Calculated properties

At the r2SCAN+U level, Zr15VO32 [P1, no. 1] shows an energy of bipolar splitting of 0.00 eV.
Experimentally, Ni23B6 (Fm-3m) has a volume of 10.74 Å³/atom (diffraction). According to r2SCAN meta-GGA, Ni23B6 [Fm-3m, no. 225] has an average volume per atom of 9.5 Å³ per atom.
According to AFQMC on cohesion (against r2SCAN+rVV10), Na2LiP [P6_3/mmc, no. 194] has an AFQMC correction to the cohesive energy of -0.04 eV atom⁻¹.
At the r2SCAN meta-GGA level, TiSe [Pnma] shows a maximum atomic magnetic moment μ_max of 0.29 Bohr magnetons, a magnetic polarization J of 0.00 T, an abs((N_↑ − N_↓)/(N_↑ + N_↓)) at EF of 0.00 % and a FM stabilisation energy against the most favourable competing order of -5 meV per magnetic atom.
At the r2SCAN meta-GGA level, Fe5Ir7(010) surface [Cmmm, no. 65] shows a surface energy of 2.82 J m⁻².
According to HSE06 hybrid DFT, BaSrCeHfO6 [P-1, no. 2] has a theoretical min. direct gap of 4.24 eV and a theoretical fundamental gap including spin–orbit effects of 4.14 eV.
According to HSE06 hybrid DFT, ordered CuGaTe1.5S0.5 [C2, no. 5] has a theoretical band gap Eg of 1.42 eV.
At the r2SCAN meta-GGA level, antifluorite Rh2As shows an incompressibility of 211 GPa.
According to r2SCAN meta-GGA, ordered Zr0.75Ti0.25Fe2(10-17) surface [R3m, no. 160] has a surface energy of 2.48 J m⁻².
According to derived from DFT (r2SCAN), Li5TiAs3 [P2_1/c, no. 14] (start: r²SCAN) has an Eg (r2SCAN starting point of G0W0) of 1.00 eV.
According to HSE06 hybrid DFT, BaBe(PO4)F [Cc, no. 9] has a theoretical min. direct gap of 8.34 eV.
According to r2SCAN meta-GGA, Ca2NiC2 [C2/c, no. 15] has a total magnetic moment per atom of 0.00 μB per atom.